Calculated properties

We ran r2SCAN on Sr2PdGa3 (Fmmm) and found that its volume per atom is 25.3 Å³/atom.
We ran LDA on BiAuF6 (Fm-3m) and found that its volume per atom is 19.6 Å³/atom.
When Y₄GeBiSe₂ (Imma) (at 1.5 GPa) is calculated with r2SCAN, the volume per atom is 25.9 Å³/atom.
We ran PET-OMAD-S (machine-learned potential) on GeSi11 (P31m) and found that its volume per atom is 20.2 Å³/atom.
When CaWMnP₂ (I4̄m2) is calculated with PET-OMat-S (machine-learned potential) (remark: doubtful: it relaxed to a cell whose proportions differ from the given one's by over 8%), the volume per atom is 17.6 Å³/atom.
We ran GFN1-xTB (tight binding) on B1 indium phosphide (under uniaxial strain of +2.4% in the [110] direction) and found that its volume per atom is 20.2 Å³/atom. In experiments on unstrained InP (F-43m), the volume is 25.27 Å³/atom (diffraction).
We ran r2SCAN on CaPb2O5 (C2/c) and found that its volume per atom is 15.5 Å³/atom.
We ran SOGGA on PdTaF₆ (Fm3̄m) (at 2 GPa) and found that its volume per atom is 18.4 Å³/atom.
We ran r2SCAN on HFeOSe (Pm) (biaxially strained by -2% in the (010) plane) and found that its volume per atom is 13.5 Å³/atom.
We ran PBEsol on In₃Ga₅N₅As₃ (Pmm2) and found that its volume per atom is 16.6 Å³/atom.
When LiTiPb2O6 (R3) (-3% uniaxial strain along [1-100]) is calculated with r2SCAN, the volume per atom is 12.5 Å³/atom.
We ran PBEsol on Ti2W5 (C2/m) (+0.8% uniaxial strain along [010]) and found that its volume per atom is 15.7 Å³/atom.
When ordered ScTe₀.₇₅Se₀.₂₅ (Fm3̄m) is calculated with r2SCAN, the volume per atom is 24.5 Å³/atom.
We ran HSE06 on AgCdGaTe₂Se (Cc) and found that its volume per atom is 30.3 Å³/atom.
When FeCuNi₅ (Imm2) is calculated with EAM (force field), the volume per atom is 11.1 Å³/atom.
We ran OFR2 on Zr4N (Pm-3m) and found that its volume per atom is 18.7 Å³/atom.
When cadmium telluride (Pnma) is calculated with optB88-vdW, the volume per atom is 34.2 Å³/atom. As measured, CdTe (F-43m) has a volume of 34.01 Å³/atom (diffraction).
When LaInHgS₃ (Cmcm) (under uniaxial strain of +0.5% in the [100] direction) is calculated with PBEsol, the volume per atom is 27.1 Å³/atom.
When MnFe₃Co₃Pt (Pmm2) is calculated with MACE-MPA-0 (machine-learned potential), the volume per atom is 12.3 Å³/atom.
We ran r2SCAN on Sn₃Si₄Ge₇ (R3m) (ordered R3m structure with 14% unlike-atom pairs) and found that its volume per atom is 24.4 Å³/atom.
We ran r2SCAN on CrPb₂ (P6₂22) and found that its volume per atom is 26.0 Å³/atom.
We ran PET-OMAD-S (machine-learned potential) on ordered Ge₀.₅Si₀.₅O₂ (P4̄2₁m) (biaxially strained by +1.6% in the (001) plane) and found that its volume per atom is 8.8 Å³/atom.
We ran PET-OMat-S (machine-learned potential) on PtMnPb2O6 (R-3) and found that its volume per atom is 13.2 Å³/atom.
We ran BEEF-vdW on PbHg₅S₄Se₂ (P3m1) and found that its volume per atom is 30.6 Å³/atom.